Simulation summary

Formula	Symmetry	Case	measured	Functional	Remark	Result
antipolar orthorhombic (Pbca) Hf0.5Zr0.5O2 with Ti on 6.25% of the cation sites	-	clamped to the polar phase's (111) plane at +2% biaxial strain, in its own lowest orientation, one quasi-random Hf15Zr15Ti2O64 cell	-	PBEsol	not checked against measurements	calculated band gap (counting any defect levels) 2.90 eV
Al0.75Sc0.25N in the NaCl (B1) structure containing 8.33% lutetium on the metal sites	-	cell and ions relaxed to zero stress, single Al32Sc12Lu4N48 SQS cell	-	r2SCAN+rVV10	the same calculation in HSE06 missed its lab check	calculated band gap (counting any defect levels) 1.54 eV
HfO2 in the antipolar Pbca structure, dual-substituted on the cation sublattice with 6.25% La and 6.25% Ta	-	cell and ions relaxed to zero stress, single Hf28La2Ta2O64 SQS cell	-	HSE06 on r2SCAN+rVV10 geometries	not checked against measurements	calculated band gap (counting any defect levels) 5.23 eV
polar orthorhombic (Pca21) Hf0.5Zr0.5O2 with Ca on 3.12% of the cation sites and compensating vacancies on 1.56% of the O sites	-	(001) film at -2% biaxial strain, one quasi-random Zr16Hf15CaO63 cell	-	r²SCAN	not checked against measurements	calculated band gap (counting any defect levels) 4.10 eV
GaN in the NaCl (B1) structure containing 25% yttrium on the metal sites	-	cell and ions relaxed to zero stress, single Ga36Y12N48 SQS cell	-	HSE06 on r2SCAN+rVV10 geometries	this method missed its lab check	calculated band gap (counting any defect levels) 2.76 eV
P21/c ZrO2 with 6.25% of the cations replaced by Sc, charge-balanced by O vacancies at 1.56% site concentration	-	in-plane lattice fixed to the polar phase's (111) plane at +3% biaxial strain, most stable orientation of this phase, one Zr30Sc2O63 special quasirandom structure	-	HSE06 on r2SCAN+rVV10 geometries	not checked against measurements	calculated band gap (counting any defect levels) 4.99 eV
cubic rocksalt (B1) Al0.67Sc0.33N doped with hafnium on 12.5% of the cation sites, charge-balanced by vacancies on 4.17% of the cation sites	-	cell and ions relaxed to zero stress, single Al24Sc16Hf6N48 SQS cell	-	HSE06 on r2SCAN+rVV10 geometries	this method missed its lab check	calculated band gap (counting any defect levels) 1.40 eV
(Zn, H) co-doped rutile TiO2 (1 Ti-site Zn and 2 interstitial H in 8 f.u.)	-	energetically most favorable arrangement found, stress-free monoclinic cell (Cm)	-	PBEsol	not checked against measurements	calculated band gap 2.46 eV
wurtzite Al0.75Sc0.25N with Ca on 12.5% of the cation sites and compensating vacancies on 4.17% of the N sites	-	stress-free, one quasi-random Al30Sc12Ca6N46 cell, uniform polarization reversal through the layered hexagonal structure	-	HSE06 on r2SCAN+rVV10 geometries	includes an atom's hop to another site	calculated band gap (at the transition state) 1.28 eV
BaZrO3	I4/mcm	-	BaZrO3 (Pm-3m): band gap 4.93 eV (powder, diffuse reflectance)	DD-PBE0 on r2SCAN+rVV10 geometries	its symmetry isn't settled	calculated band gap 5.07 eV
rutile TiO2 with 1 Sn for Ti in 8 formula units	-	(101) film clamped to the lattice of RuO2, space group P-1	-	HSE06 on r2SCAN+rVV10 geometries	not checked against measurements; for one orientation of the dopants	calculated band gap 3.60 eV
polar o-HfO2 with 6.25% of the cations replaced by Al and 1.56% of the O sites left vacant as compensation	-	in-plane lattice fixed to the polar phase's (111) plane at -1% biaxial strain, most stable orientation of this phase, one Hf30Al2O63 special quasirandom structure	-	HSE06 on r2SCAN+rVV10 geometries	not checked against measurements	calculated band gap (counting any defect levels) 5.51 eV